| Formula | Symmetry | Case | measured | Theory | Result |
|---|---|---|---|---|---|
| Ga₂S₂Te | I4₁md, #109 | -0.5% uniaxial strain along [100] | - | LAK | calculated Eg (direct) 2.824 eV |
| PbTi₃O₇ | P2₁/m, #11 | -1.5% uniaxial strain along [010] | - | HSE06 | calculated Eg (direct) 3.593 eV |
| Mg6S3Se2Te | R3m | - | - | HSE06 | calculated Eg (direct) 2.238 eV |
| WO₃ | P4̄2₁m, #113 | +1.5% shear strain between [110] and [001] | unstrained WO3 (P21/c): smallest direct gap = 3.5 eV (direct optical gap, photoelectrochemical) | HSE06@PBE | calculated Eg (direct) 2.804 eV |
| NaO₂I | C2/c, #15 | - | - | PBEsol | calculated Eg (direct) 0.731 eV |
| Ba2WO5 | Pnma | +1.5% biaxial strain in the (001) plane | unstrained Ba2WO5 (Pnma): band gap = 3.9 eV (powder, UV-vis diffuse reflectance) | HSE12s | calculated Eg (direct) 4.520 eV |
| delafossite CuGaO2 | R-3m | +2.25% shear strain between [1-100] and [0001] | unstrained CuGaO2 (Pna21): band gap = 1.47 eV (powder, diffuse reflectance absorption edge) | HSE06 | calculated Eg (direct) 3.791 eV; E_strain 0.496 meV atom⁻¹; τ 0.624 GPa |
| MgHg₂S₃ | Cc, #9 | - | - | r2SCAN0 | calculated Eg (direct) 2.436 eV; median of the energy distribution of optical transitions 7.173 eV |